Ba2MoWO8 (P2/c, #13), 2 + 2 superlattice
functional: HSE06
calculated band gap: 5.8 eV

wurtzite CdS
functional: r2SCAN
calculated band gap: 1.6 eV
experiment: band gap = 2.42 eV

TaNbCo6 (P4/mmm), 1 + 1 superlattice
functional: HLE17
calculated band gap: 0.0 eV

Cd2ScN (R-3m, #166)
functional: PBEsol
calculated band gap: 0.0 eV